Simulation summary

With PBEsol, we obtain for the (010) surface of MnFe₃Co₂ (Cmmm) (t_film = 17.9 Å) a net magnetic moment μ of 2.12 Bohr magnetons per atom.

Calculations on V₂Se₃ (Cm) with MACE-MPA-0 (machine-learned potential) yield a bulk modulus of 30 GPa.

When Ta (Im-3m) is measured, the volume is 18.06 Å³/atom (diffraction). With HSE06, we obtain for bcc elemental tantalum a volume per atom of 18.1 Å³ per atom.

Calculations on a slab cut parallel to the (100) plane of Mo₂RuNi (~8 Å slab cut parallel to {110} of the tetragonal parent structure, with Pt occupying the outermost Ni sites) with BEEF-vdW yield a near-Fermi-level density of states (DOS, window half-width ≈ 0.2 eV) of 0.921 states/eV per atom.

With WC, we obtain for Sc4ZrNi5 (P4/mmm) a near-Fermi-level density of states (DOS, window half-width ≈ 0.2 eV) of 0.821 states/eV per atom.

Measurements on TeO3 (R-3c) find a band gap of 3.25 eV (VF3-type rhombohedral (phase I, beta-TeO3), powder). With SCAN, we obtain for tellurium(VI) oxide (R3̄c) a calculated band-gap energy of 1.85 eV.

With HSE06, we obtain for the (100) surface of ordered InP₀.₄As₀.₂Sb₀.₄ (Imm2) (t_film = 6.5 Å) a calculated band-gap energy of 0.99 eV.

Calculations on ZrSnS₃Se (P1) with r2SCAN+rVV10 yield a near-Fermi-level density of states (DOS, window half-width ≈ 0.4 eV) of 0.118 states/eV per atom.

With HISS, we obtain for a tantalum-on-hafnium substitution (site 3 of 4) in ordered HfS₀.₂₅Se₁.₇₅ (Pm) (1 in every 8 substituted) (remark: doubtful: the moment doesn't fit the electron count, so bands are partly filled on this k-mesh) a calculated largest gap near E_F of 0.819 eV, a calculated energy separation between the highest filled and lowest empty states of 0.000 eV, a net μ_spin per cell of 0.501 Bohr magnetons and a maximum local spin moment of 0.221 Bohr magnetons.

With HSE06, we obtain for the (001) surface of NaCl-type strontium monosulfide (t_film = 12.0 Å) an ionization potential (IP) of 5.15 eV.

With HSE06, we obtain for the (11-20) surface of BaRhAg2In4 (R-3m) (4.6 Å film) a calculated band-gap energy of 0.00 eV.

With PBEsol, we obtain for Cl substituting for O (site 3 of 3) in Ca3SiO5 (P63mc) (1 in 20) a substitution energy E_sub of 5.00 eV.

With r2SCAN, we obtain for the (100) surface of Ca₂PtAu (P2₁/m) (t_film = 10.8 Å) (remark: doubtful) a near-Fermi-level density of states (DOS, window half-width ≈ 0.2 eV) of 0.357 states/eV per atom.

Calculations on ordered Cd₀.₅Hg₀.₅S₀.₆₂₅Te₀.₃₇₅ (Pm) with HISS+SOC yield a calculated energy separation between the highest filled and lowest empty states of 0.000 eV.

With HSE06, we obtain for a neutral oxygen-site vacancy in BaMgO₂ (P3₁21) (supercell size: 36 atoms, reference: pure elements) (remark: doubtful: it includes the strain energy of another functional's geometry) a defect formation enthalpy ΔH_f of 6.04 eV.

With HSE03, we obtain for a nanosheet of MoReS₄ (Cm) (1-layer) a calculated smallest direct gap of 1.098 eV.

Calculations on a vanadium-on-zirconium substitution (site 2 of 2) in Zr₃Ni₄Bi₂Sb₂ (Fmm2) (1 in every 9 substituted) with PBEsol (remark: doubtful: the moment doesn't fit the electron count, so bands are partly filled on this k-mesh) yield a net μ_spin per cell of 0.681 Bohr magnetons and a maximum local spin moment of 0.588 Bohr magnetons.

Calculations on the (101̄0) surface of Nb₆CN₂ (P3̄1m) (t_film = 4.6 Å) with HSE06 (remark: doubtful: it includes the strain energy of another functional's geometry) yield a surface energy γ of 2.71 J m-2.

With HSE06, we obtain for Ca4Pt2Pd (R-3m) (remark: doubtful: it includes the strain energy of another functional's geometry) an E_f of -0.83 eV atom⁻¹.

Calculations on the (100) surface of MgLaAgSi2 (I-4m2) (8.5 Å film) with PBEsol yield a work function Φ of 3.77 eV.

With PBEsol, we obtain for discandium trisulfide (Fddd) a volume per atom of 20.5 Å³ per atom.

Calculations on a nanosheet of silicon monoselenide (Cmc2₁) (thickness of 3 layers) with HSE06+D3 (remark: doubtful) yield a calculated band-gap energy of 0.74 eV.

With r2SCAN, we obtain for Zn substituting for Cu (site 1 of 2) in Cu3BiSe4 (Pmn21) (1 in 12) a cell parameter a of 8.055 Å, a cell parameter along the b axis of 6.929 Å, a cell length c of 6.755 Å, a mean distance between the dopant and its 4 nearest neighbours of 2.451 Å and a relative change in volume per atom of 0.988 %.

Calculations on a phosphorus-on-nitrogen substitution in FePdNi₂N (P4/mmm) (1 in every 6 substituted) with LDA yield a near-Fermi-level density of states (DOS, window half-width ≈ 0.4 eV) of 0.982 states/eV per atom, a spin polarization near the Fermi level of -41.57 %, a net μ_spin per cell of 20.54 Bohr magnetons and a maximum local spin moment of 2.739 Bohr magnetons.